ordered In0.75Al0.25P [No. 215], point defect Au(In)
functional: r²SCAN, against HSE06's band edges
donor ionization energy: 1.96 eV
acceptor charge transition level referenced to the VBM: 0.76 eV
depth ΔE of the deepest defect level from the closer of E_c and E_v: 0.76 eV

NaGaO2 [No. 166]
functional: the RPA on two polymorphs (on r²SCAN's orbitals)
random-phase approximation (RPA) energy referenced to the alternative crystal structure: 22 meV per atom

Ca2Ge3O8 [No. 12]
functional: HSE06
computed smallest direct band-gap energy E_g,dir: 5.45 eV

ZrSn2O6 [No. 162], neutral point defect V(Zr), Zr-rich
functional: r²SCAN
E_f: 18.4 eV

La24GaTi7O48 [No. 8]
functional: HSE06
average volume per atom: 16 Å³/atom

V11Cr4 [No. 136]
functional: r²SCAN
ΔH_f: 0.1 eV atom⁻¹

Zn3Te2Se [No. 9]
functional: an optimally tuned hybrid (PBE-based)
tuned short-range exact-exchange mixing parameter: 35.2 %
position variance ⟨r²⟩ − ⟨r⟩² of the tuning Wannier function: 3.45 Å²

NiPd2 [No. 139]
functional: r²SCAN with the RPA's correction
RPA-corrected average energy of a set of vacancies: 1.72 eV

Sr3AlSb3 [No. 64]
functional: r²SCAN
bulk modulus: 37 GPa
measured: bulk modulus = 34.2 GPa (speed of sound)

Ag4SiSe4 [No. 82]
functional: a fit to the RPA's screening (on r²SCAN's bands)
screening parameter: 1.27 Å⁻¹

Ba2Hf7O16 [R-3]
functional: HSE06
ΔH_f: -3.5 eV atom⁻¹

Sn2Sb2Se4S [P-3m1]
functional: HSE06+D3
computed smallest direct band-gap energy E_g,dir: 0.18 eV
bandgap calculated with spin–orbit coupling (SOC): 0.11 eV
crystal density: 6.06 g/cm^3
decomposition energy ΔE_d (compound minus competing phases): 46 meV per atom

ordered Ga0.75Al0.25N [No. 8]
functional: derived from HSE06, and from the study of doping limits (r²SCAN, against HSE06's band edges)
energy difference between the n-type and p-type doping limits: 4.25 eV

SrO2 [I4/mmm]
functional: HSEsol
computed VBM–CBM gap: 4.3 eV

Ba16SbO15 [No. 69]
functional: r²SCAN0
crystal density: 5.91 g/cm^3
decomposition energy ΔE_d (compound minus competing phases): 141 meV per atom

ScZr2N2 [No. 71]
functional: r²SCAN
crystal density: 5.84 g/cm^3
decomposition energy ΔE_d (compound minus competing phases): 106 meV per atom
E_coh per atom: 6.59 eV atom⁻¹
DOS at E_F: 0.57 per eV per atom

CuCd2GaSeS3 [No. 8], neutral point defect V(Cu), Cu-rich
functional: r²SCAN
E_f: 0.7 eV

Fe2Co3Ge [No. 164]
functional: r²SCAN
average volume per atom: 12 Å³/atom

CaSc2O [R-3m], (10-14) surface
functional: r²SCAN
electron work function: 3.1 eV

B1 ThAs
functional: r²SCAN
average volume per atom: 27 Å³/atom
measured: volume = 26.62 Å³/atom (diffraction)

ordered Mg0.5Cd0.5SiP2 [No. 82]
functional: r²SCAN
remark: no self-trapped carrier was found
self-trapping energy E_ST of a hole: 0.00 eV

Pb8Zr7MoO24 [No. 221]
functional: r²SCANh
average volume per atom: 14 Å³/atom

Pb4GeTeS4 [No. 166]
functional: r²SCAN+rVV10
bulk modulus: 58 GPa

MgTe [No. 216]
functional: a search for surface states (r²SCAN)
computed energy depth to which empty surface states extend into the bandgap: 0.01 eV
computed in-gap extent of occupied surface states above the bulk VBM: 0.00 eV
computed total extent of surface states into the band gap: 0.01 eV

CaAg2Al3 [P6/mmm], neutral Ca vacancy
functional: PBEsol
total magnetic moment change ΔM upon vacancy formation: 0.00 Bohr magnetons

CuAu II, (1110) face
functional: r²SCAN
remark: on (1 1 10), O next to Cu, H to Au
E_a(H2O* dissociation, r2SCAN): 1.16 eV
r2SCAN activation energy for H2O dissociation from the gas phase: 0.76 eV
r2SCAN dissociative adsorption energy of H2O (adjacent fragments): 0.25 eV
r2SCAN transition-state energy for H2O dissociation: 0.759 eV

Cd2GaBi5 [No. 8]
functional: PBEsol
average volume per atom: 29 Å³/atom

chalcopyrite LiGaTe2
functional: the study of doping limits (r²SCAN+rVV10, against HSE06's band edges)
n-type doping limit below the conduction band minimum: 0.90 eV

TbBr [No. 166]
functional: r²SCAN+rVV10
average volume per atom: 30 Å³/atom

ordered W0.875Mo0.125 [No. 229], point defect B(i)
functional: r²SCAN
interstitial boron binding energy: -2.10 eV
excess volume of the cell with one added B atom over the pristine cell: 9.8 Å3
net cell magnetic moment change ΔM for one added B atom: 0.00 Bohr magnetons

ordered CdSe0.5S0.5 [No. 115]
functional: PBEsol
crystal density: 5.29 g/cm^3
decomposition energy ΔE_d (compound minus competing phases): 6 meV per atom

Zr27Ti9BN35 [No. 8], no spin
functional: r²SCAN
ΔH_f: -1.9 eV atom⁻¹